Computed values

When hexagonal GaInZn2O5 (P63/mmc) is calculated with GW (G0W0@r2SCAN), the calculated Eg (direct) is 3.53 eV, the QP weight at the VBM is 0.77, the quasi-particle pole strength at the conduction band bottom is 0.83, the calculated energy gap including spin-orbit interaction is 3.51 eV and the calculated SOC-corrected minimum direct gap is 3.51 eV. In experiments on it, the band gap is 3.16 eV (powder, diffuse reflectance).

When Pt6Zn8Ga (R-3) is calculated with r2SCAN, the interband ε2 at 3 eV is 8.9 and the interband ε2 at 5 eV is 5.1.

When tetragonal Sc2Sr2O5 (P4/mmm) is calculated with r2SCAN, the non-SOC r2SCAN band gap is 2.48 eV.

When orthorhombic PtGe2 (Pnnm) is calculated with r2SCAN, the mean Bader charge on platinum atoms is -0.79 e and the mean Bader charge on germanium atoms is 0.40 e.

We ran r2SCAN on tetragonal InPt2Y5 (I4/mcm) and found that its electron occupation of the 4d subshell per yttrium atom is 2.0, its yttrium 4d band centre (filled states only, Fermi level at zero) is -1.99 eV, its electron occupation of the 5d subshell per platinum atom is 9.0, its platinum 5d band centre (filled states only, Fermi level at zero) is -3.72 eV, its electron occupation of the 5s subshell per indium atom is 1.2 and its indium 5s band centre (filled states only, Fermi level at zero) is -5.69 eV.

When monoclinic MgCu2Te3 (P21/m) is calculated with r2SCAN+rVV10, the R(450 nm) is 28 %, the R(550 nm) is 42 %, the R(633 nm) is 46 % and the R(650 nm) is 46 %.

When BaLaMnTe4 (P21/m) is calculated with r2SCAN+rVV10, the hole effective mass along b is 0.045 mₑ, the hole mass 13° off the bc-plane normal is 8.9 mₑ and the hole effective mass at 13° from the c axis is 50 mₑ.

When orthorhombic Th2Cu3K3S7 (Cmcm) is calculated with r2SCAN shifted to the HSE06 gap, the refractive index in the long-wavelength limit is 2.31, the ε∞ is 5.35, the refractive index at 589 nm is 2.45, the Δn(λ → ∞) is 0.211, the Δn(589 nm) is 0.273 and the optical absorption edge at 1 μm⁻¹ (direct transitions only) is 2.89 eV.

We ran r2SCAN+rVV10 on hexagonal AuCa6Sb2 (P-62m) (remark: metallic, and in good metals electrons carry most of the heat) and found that its B/G is 1.53, its longitudinal speed of sound is 4.29 km/s, its transverse wave speed cT is 2.53 km/s, its Debye velocity is 2.80 km/s, its ΘD is 269 K and its minimum lattice thermal conductivity is 0.54 W/m-K.

When tetragonal PaFr3F8 (I4/mmm) is calculated with r2SCAN shifted to the HSE06 gap, the optical absorption edge at 1 μm⁻¹ (direct transitions only) is 6.74 eV, the calculated blueshift of the absorption onset from the bandgap is 0.02 eV, the optical absorption edge at 10 μm⁻¹ (direct transitions only) is 6.93 eV, the direct-transition absorption coefficient α(589 nm) is 0.00 per μm and the ideal solar conversion efficiency of a 0.5 micron thick PV cell without phonon-assisted absorption is 0.0 %.

We ran r2SCAN on trigonal PtZnSbO6 (P-31c) and found that its μ0M is 0.11 T and its spin polarization of the density of states at the Fermi level is -75 %.

We ran r2SCAN on MgZr2Zn6 (P6/mmm) and found that its mean Bader atomic volume of magnesium is 6.5 Å3, its mean Bader atomic volume of zirconium is 15.8 Å3 and its mean Bader atomic volume of zinc is 19.0 Å3.

When monoclinic RhAlLi4O6 (C2) is calculated with r2SCAN, the mean Bader charge on lithium atoms is 0.90 e, the mean Bader charge on aluminum atoms is 2.58 e, the mean Bader charge on rhodium atoms is 1.75 e and the mean Bader charge on oxygen atoms is -1.32 e.

When monoclinic Pd2FeLa8 (C2/m) is calculated with r2SCAN, the V/N is 32.8 Å³ per atom.

When Ca2Pd6BAs (Pmmn) is calculated with r2SCAN, the mean Bader charge on calcium atoms is 1.44 e, the mean Bader charge on palladium atoms is -0.45 e, the mean Bader charge on boron atoms is 0.19 e and the mean Bader charge on arsenic atoms is -0.35 e.

When tetragonal RhV2Zr2 (I4/mmm) is calculated with r2SCAN, the Drude plasma energy ħΩ_p is 2.87 eV, the root-mean-square Fermi velocity is 2.74 ×10⁵ m/s, the ρ·λ is 18.0 ×10⁻¹⁶ Ω m², the lowest plasma frequency ωp is 2.17 eV, the Drude plasma energy (maximum over directions) is 3.17 eV and the ρλ along the most favorable axis is 15.3 ×10⁻¹⁶ Ω m².

When hexagonal Pt8CaBaB2 (P6/mmm) is calculated with r2SCAN, the mean Bader atomic volume of barium is 22.5 Å3, the mean Bader atomic volume of calcium is 12.6 Å3, the mean Bader atomic volume of platinum is 19.2 Å3 and the mean Bader atomic volume of boron is 6.2 Å3.

We ran r2SCAN on Ta5Ru (P4/mmm) and found that its N(EF) is 0.72 per eV per atom.

When tetragonal TiCrPtO6 (P42nm) is calculated with HSE06, the calculated VBM–CBM gap is 1.28 eV.

When tetragonal Mn2CrAsN (I-42m) is calculated with r2SCAN, the calculated VBM–CBM gap is 0.00 eV.

We ran r2SCAN on cubic Pd21La2Si6 (Fm-3m) and found that its V/N is 15.8 Å³ per atom.

We ran r2SCAN on ScGa (I41/amd) and found that its unsigned quadrupole coupling constant (QCC) of Ga is 9.76 MHz and its max. NQR freq. (Ga) is 5.48 MHz.

When Na2AgHgF8 (P-1) is calculated with r2SCAN, the calculated Eg (direct) is 1.52 eV and the calculated energy gap including spin-orbit interaction is 0.91 eV.

We ran r2SCAN+rVV10 on tetragonal PuI4O12 (P42/n) and found that its energy separation between the spin-up and spin-down valence band maxima is 0.79 eV and its energy separation between the spin-up and spin-down conduction band minima is 1.07 eV.